* Cd<sub>7</sub>S<sub>5</sub>Se<sub>2</sub> (R3m), +1% uniaxial strain along [1-100]: PET-MAD-S 1.6+D3(BJ) (machine-learned potential) energy relative to the unstrained structure 0.314 meV per atom, σ<sub>uniaxial</sub> (tensile > 0) 0.410 GPa
* PbZnS<sub>2</sub> (P-6m2): r²SCAN+rVV10 theoretical lowest direct band-gap energy E<sub>dir</sub> 0.751 eV
* SiSSe (P3m1): HSE06+D3(BJ) theoretical E<sub>g</sub> 1.3 eV
* Ni2AlAs (Pmn21), +1.6% biaxial strain in the (001) plane: WC theoretical E<sub>g</sub> 0.0 eV
* GaAlSb<sub>2</sub> (Cm), +1.6% biaxial strain in the (001) plane: PET-MAD-S 1.6 (machine-learned potential) atomic volume 30 Å^3/atom
* Nb2Mo2Se5Te3 (Pm): PBE+D3(BJ) electronic DOS in a window of about ±0.4 eV centered on the Fermi energy 0.433 states/eV per atom
* Ca<sub>2</sub>SrSnF<sub>8</sub> (P4mm): PET-MAD-S 1.6+D3(BJ) (machine-learned potential) min. optical phonon freq. at Γ (imag. as negative) -113.1 cm-1
* HfZr<sub>2</sub>N<sub>3</sub> (I4/mmm), +2% biaxial strain in the (100) plane: optB86b-vdW energy relative to the unstrained structure 14.32 meV per atom, average in-plane stress (σ<sub>xx</sub> + σ<sub>yy</sub>)/2 (tensile > 0) 9.581 GPa
* MoTaHfSi6 (P2), +3.6% biaxial strain in the (100) plane, other dimensions held: DFT (PBEsol) (remark: doubtful) energy relative to the unstrained structure 51.95 meV per atom
* rutile (TiO<sub>2</sub>): PBE+D3(BJ) formation enthalpy -3.1 eV atom⁻¹; vs measured: formation enthalpy -218 kcal/mol (rutile)
* Ba3ZrTi2O9 (Cmm2): DFT (PBEsol) (remark: doubtful) direction-averaged hole mass m<sub>h</sub> (harmonic mean) 1.299 m0
* MnCoPt (I4mm), +1.5% biaxial strain in the (100) plane, other dimensions held: DFT (PBEsol) (remark: doubtful) energy relative to the unstrained structure 6.069 meV per atom
* InBAsBi (R3m), on the lattice of InBAsSb: PBE+D3(BJ) (remark: doubtful) electronic DOS in a window of about ±0.2 eV centered on the Fermi energy 0.052 states/eV per atom
* rhombohedral Sb, -2% biaxial strain in the (10-10) plane: PET-OMat-S (machine-learned potential) energy relative to the unstrained structure 4.071 meV per atom, average in-plane stress (σ<sub>xx</sub> + σ<sub>yy</sub>)/2 (tensile > 0) -1.107 GPa
* MgCr<sub>4</sub>S<sub>8</sub> (R3m), +3% uniaxial strain along [11-20]: DFT (PBE) mean strain normal to the load axis -0.866 %
* RbCoMnF<sub>6</sub> (C2/m): r2SCAN meta-GGA largest on-site spin moment 3.810 Bohr magnetons
* ω-Nb (P6/mmm): GFN1-xTB (tight binding) atomic volume 20 Å^3/atom; vs measured: Nb (Im-3m): volume 18.07 Å³/atom (diffraction)
* NbW<sub>2</sub>Mo<sub>2</sub> (Fmmm): DFT (PBE) length of lattice vector a 3.192 Å, cell parameter along the b axis 4.518 Å, unit-cell parameter c 22.66 Å, theoretical density 13.26 g cm⁻³, average distance from each atom to its closest neighbor 2.741 Å, shortest bond length from W to its first coordination sphere 2.734 Å
* Ni (Fm-3m): DFT-LDA bulk modulus B 259 GPa; vs measured: bulk modulus 190 GPa (adiabatic)
* InAl<sub>3</sub>As<sub>4</sub> (Amm2): SevenNet-l3i5+D3(BJ) (machine-learned potential) atomic volume 24 Å^3/atom
* ZrTi<sub>5</sub>N<sub>6</sub> (C2/m): DFT-LDA electronic DOS in a window of about ±0.4 eV centered on the Fermi energy 0.409 states/eV per atom
* In2Ga2SeTe3 (Fmm2): SevenNet-l3i5 (machine-learned potential) (remark: without LO-TO splitting) ω<sub>max</sub>(Γ) 227 cm-1
* Ge2Si5C5 (Cm), at 8 GPa: DFT-LDA electronic DOS in a window of about ±0.4 eV centered on the Fermi energy 0.257 states/eV per atom
* MgIr<sub>6</sub>Ga<sub>6</sub> (P6/mmm), at 16 GPa: DFT (PBEsol) ΔV/V -6.708 %
* 3C-SiC (F-43m), +0.5% biaxial strain in the (001) plane: PBE0 theoretical lowest direct band-gap energy E<sub>dir</sub> 6.426 eV; vs measured: unstrained SiC (3C, F-43m): smallest direct gap 6.0 eV (298 K)
* InGa3O6 (R3), -0.75% uniaxial strain along [0001]: GFN1-xTB (tight binding) energy relative to the unstrained structure 0.294 meV per atom, σ<sub>uniaxial</sub> (tensile > 0) -1.120 GPa
* Ti<sub>4</sub>NbN<sub>5</sub> (R-3m): PET-OMAD-S (machine-learned potential) atomic volume 10 Å^3/atom
* K<sub>4</sub>CdAsP (R3m): r2SCAN meta-GGA min. optical phonon freq. at Γ (imag. as negative) 44.44 cm-1
* KLaRu<sub>2</sub>O<sub>6</sub> (Imm2): r2SCAN meta-GGA theoretical density 6.506 g cm⁻³, average distance from each atom to its closest neighbor 2.080 Å, length of lattice vector a 5.546 Å, cell parameter along the b axis 7.813 Å, unit-cell parameter c 5.609 Å, average of the 5 shortest interatomic distances from the K site 2.627 Å
* Cd<sub>3</sub>Mg<sub>4</sub>O<sub>7</sub> (Imm2), -0.5% uniaxial strain along [010]: DFT-LDA direction-averaged hole mass m<sub>h</sub> (harmonic mean) 1.309 m0, energy relative to the unstrained structure 0.095 meV per atom, σ<sub>uniaxial</sub> (tensile > 0) -0.475 GPa
* CuGaSSe (P3m1), +1.5% uniaxial strain along [0001]: DFT (PBEsol) mean strain normal to the load axis -0.460 %
* MoS<sub>2</sub>, atomically thin sheet, +1.5% biaxial strain in its plane: DFT (PBE) ionization energy 5.8 eV